{"compound": "Cu1 Na1 O1", "space_group": "I4/mmm", "system": "+1% biaxial strain in the (001) plane", "method": "PBEsol", "unit-cell parameter a [Å]": 8.836, "c-axis lattice parameter [Å]": 4.666, "calculated density [g/cm3]": 3.739, "average nearest-neighbor distance [Å]": 2.003, "d_min(Na–first shell) [Å]": 2.351, "distance from Na to its farthest first-shell neighbor [Å]": 2.392, "observed": "unstrained Cu1 Na1 O1 (I4/mmm): a = 8.861, c = 4.666 Å (diffraction)"}
{"compound": "Co7 Ge6 Zr4", "space_group": "Im-3m", "system": "+2.4% biaxial strain in the (111) plane", "method": "PBE", "unit-cell parameter a [Å]": 7.974, "calculated density [g/cm3]": 7.954, "average nearest-neighbor distance [Å]": 2.525, "d_min(Co–first shell) [Å]": 2.430, "distance from Co to its farthest first-shell neighbor [Å]": 2.552, "(111) out-of-plane strain [%]": -1.316}